DFT results

niobium tungsten vanadium carbide Nb2WVC4 (space group Cm) / DFT (PBEsol) / formation energy per atom: -0.18 eV/atom
sodium silver gallium chloride NaAg2GaCl6 (space group R3) / PET-OMat-S (machine-learned potential) / formation energy per atom: -1.11 eV/atom
WTaGeSi3 (space group Cm) / SOGGA11 / formation energy per atom: -0.21 eV/atom
indium gallium arsenide InGa5As6 (space group P31m) / GFN1-xTB (tight binding) / bulk elastic modulus: 59 GPa
Al2Ge2O7 (space group C2/m) / WC (remark: doubtful: it includes the strain energy of another functional's geometry) / formation energy per atom: -2.21 eV/atom
intermetallic MnCo5Pt2 (space group I4/mmm) / MGGAC / electronic DOS in a window of about ±0.4 eV centered on the Fermi energy: 0.479 states/eV per atom / spin polarisation near the Fermi level: -39.37 % / highest spin moment of any atom: 3.692 μ_B
zinc-blende cadmium(II) selenide, -2.4% uniaxial deformation along [111], cell otherwise fixed / Stillinger-Weber (force field) / strain-induced change in total energy: 5.155 meV atom⁻¹ / axial stress under uniaxial loading (tensile positive): -2.514 GPa
BaSr3Br4I4 (space group I4mm) / r2SCAN meta-GGA / average volume per atom: 36.2 Å3/atom
sodium lithium calcium phosphide Na2Li2CaP2 (space group R-3m) / HSE06 hybrid DFT / bulk elastic modulus: 39 GPa
In2B2P3As (space group R3m) / HSE06 hybrid DFT / average volume per atom: 18.7 Å3/atom
Ba10SbP7 (space group C2) / PET-OMAD-S (machine-learned potential) / Hill shear modulus: 14.65 GPa / Young's modulus (Voigt–Reuss–Hill average): 38.29 GPa / Γ-point frequency of the computational cell's topmost phonon branch: 358.4 cm^-1 / excess enthalpy over a mechanical mixture of Cmce Ba5P4 and Cmce Ba5Sb4: 14.41 meV atom⁻¹ / isotropic Poisson ratio (VRH): 0.306 / aggregate compressional wave velocity VP: 3.291 km s⁻¹
hexagonal close-packed aluminium / PET-OMAD-S (machine-learned potential) / average volume per atom: 16.3 Å3/atom [lab value: Al (Fm-3m): volume = 16.41 Å³/atom (diffraction)]
intermetallic Nb3MoRu2 (space group P4/mmm) / MACE-MPA-0 (machine-learned potential) / Hill shear modulus: 66.41 GPa / Young's modulus (Voigt–Reuss–Hill average): 181.5 GPa / elastic modulus C11: 323.2 GPa / elastic modulus C12: 196.7 GPa / elastic modulus C13: 166.4 GPa / elastic modulus C33: 336.5 GPa
intermetallic Pd10ZnHg (space group C2/m) / HISS / electronic DOS in a window of about ±0.4 eV centered on the Fermi energy: 0.688 states/eV per atom / excess enthalpy over a mechanical mixture of C2/m Pd5Zn and C2/m Pd5Hg: -0.172 meV atom⁻¹
intermetallic V5Pd (space group Cmmm), pressure: 4.5 GPa / MS-PBEl / electronic DOS in a window of about ±0.2 eV centered on the Fermi energy: 0.897 states/eV per atom
cesium zinc indium chloride CsZnInCl6 (space group P312) / DFT (PBEsol) (remark: doubtful) / hole effective mass mh* harmonically averaged over directions: 2.976 m_e